Calculated properties

With GW (G0W0@PBE), we obtain for TiSiC₂ (R3m, #160) a calculated band-gap energy of 1.74 eV.
With PBEsol, we obtain for ScGaAl2N4 (P4mm) (+1% uniaxial strain along [001]) a calculated band-gap energy of 0.68 eV.
With TASK, we obtain for Sc₂AlN₃ (I4/mmm, #139) (uniaxial strain ∥ [001]: +4.5%) a calculated band-gap energy of 1.10 eV.
In experiments on Si (Fd-3m) at ambient pressure, the band gap is 1.11 eV (indirect). With GW (G0W0@PBE), we obtain for diamond cubic Si (Fd-3m) (at 3 GPa) a calculated band-gap energy of 1.01 eV.
With HSE06, we obtain for SrMg₂N₂ (P-3m1, #164) (lattice parameters set to CaMg₂N₂ values) a calculated band-gap energy of 3.07 eV.
Calculations on HgAl₂Se₄ (I-4, #82) (lattice parameters set to HgAl₂S₄ values) with HSE06@PBE yield a calculated band-gap energy of 2.59 eV.
Experiment gives unstrained ZnS0.5Te0.5 (alloy) a band gap of 2.36 eV. Calculations on ordered ZnS₀.₅Te₀.₅ (P3m1, #156) ((0001) plane strained biaxially by -2%) with GLLB-SC yield a calculated band-gap energy of 0.73 eV.
When CaO (Fm-3m) is measured, the band gap is 6.9 eV (rocksalt). Calculations on B1 CaO with GW (G0W0@PBE) yield a calculated band-gap energy of 5.90 eV.
Experimentally, unstrained Sb (amorphous) has a band gap of 0.1 eV. With PBEsol, we obtain for rhombohedral Sb (R-3m) (-2.25% biaxial strain in the (10-10) plane, other dimensions held) a calculated band-gap energy of 0.00 eV.
When AgI (cubic) is measured, the band gap is 2.8 eV. Calculations on AgI (Fm-3m) with PBE0 yield a calculated band-gap energy of 2.05 eV.
Calculations on Pb₃STe₂ (P-3m1, #164) with PBE0 yield a calculated band-gap energy of 1.33 eV.
In experiments on unstrained CdTe (β, F-43m), the band gap is 1.44 eV (300 K). With GW (G0W0@PBEsol), we obtain for zinc-blende CdTe ((001) plane strained biaxially by +2%) a calculated band-gap energy of 1.18 eV.
When unstrained SrO (Fm-3m) is measured, the band gap is 5.8 eV. With HSE06@PBE, we obtain for rock-salt SrO (Fm-3m) (-0.5% biaxial strain in the (111) plane) a calculated band-gap energy of 5.02 eV.
When unstrained MgCNi3 (Pm-3m) is measured, the band gap is 0 eV (a metal, no gap). Calculations on antiperovskite MgCNi₃ ((001) in-plane biaxial strain of -3%, no out-of-plane cell relaxation) with PBEsol yield a calculated band-gap energy of 0.00 eV.
With HSE06@PBE, we obtain for rhombohedral KNbO₃ (+1% axial strain along [0001] at fixed cross-section) a calculated band-gap energy of 4.07 eV.
Calculations on SnCu2Sb (P-6m2) with LDA (VWN) yield a calculated band-gap energy of 0.00 eV.
Calculations on antifluorite Na₂Te (-3% axial strain along [001] at fixed cross-section) with GW (G0W0@PBE) yield a calculated band-gap energy of 3.54 eV.
With HSE06@PBE, we obtain for Tl₃TaSe₄ (I-43m, #217) a calculated band-gap energy of 2.83 eV.
Experiment gives unstrained Zn (P63/mmc) a band gap of 0 eV (a metal, no gap). Calculations on hcp Zn ((0001) plane strained biaxially by +1.2%) with PBE yield a calculated band-gap energy of 0.00 eV.
With PBEsol, we obtain for CaAlSiH (P3m1, #156) (remark: doubtful: the gap is so narrow that the bands may be crossed or inverted) a calculated band-gap energy of 0.14 eV.
With LDA, we obtain for CdAu₃ (Pm-3m, #221) a calculated band-gap energy of 0.00 eV.
With PBE0@PBE, we obtain for CaZnC2O6 (R-3) a calculated band-gap energy of 7.02 eV.
In experiments on ScCuS2 (P3m1), the band gap is 2.05 eV (powder, diffuse reflection spectroscopy). With HSE06, we obtain for ScCuS₂ (P3m1, #156) a calculated band-gap energy of 1.84 eV.
When BAs (F-43m) is measured, the band gap is 1.82 eV (zincblende). With PBE+D4, we obtain for cubic BAs (F-43m, #216) a calculated band-gap energy of 1.17 eV.
Measurements on ZrO2 (P21/c) at ambient pressure find a band gap of 5.5 eV. With PBE, we obtain for monoclinic ZrO₂ (P = 3 GPa) a calculated band-gap energy of 3.66 eV.
With PBEsol, we obtain for Na3As-type Na₃P ((0001) plane strained biaxially by +1%) a calculated band-gap energy of 0.42 eV.
When unstrained AlH3 (R-3c) is measured, the optical gap is 3.72 eV (powder, UV-vis diffuse reflectance absorption edge). Calculations on AlH₃ (R-3c, #167) ((10-10) plane strained biaxially by +1%) with PBE0 yield a calculated band-gap energy of 4.26 eV.
Calculations on InAl₂PAs₂ (I-4m2, #119) with B3LYP yield a calculated band-gap energy of 2.47 eV.
With HSE06@PBE, we obtain for ordered LiMg₀.₅Zn₀.₅As (P-4m2, #115) a calculated band-gap energy of 1.81 eV.
Measurements on AlAs (F-43m) find a band gap of 2.16 eV (298 K). Calculations on zinc-blende AlAs (F-43m, #216) with PBE yield a calculated band-gap energy of 1.46 eV.
Experiment gives TiSe2 (1T, normal state (1x1x1), P-3m1) a band gap of 0.08 eV (300 K, ARPES). With PBEsol, we obtain for TiSe₂ (Pbcn, #60) a calculated band-gap energy of 0.00 eV.
As measured, unstrained InGaO3 (β-Ga2O3 type, C2/m) has a band gap of 3.3 eV (approximate). With HSE06@PBE, we obtain for hexagonal InGaO3 (P63/mmc) (-0.8% uniaxial strain along [0001]) a calculated band-gap energy of 3.15 eV.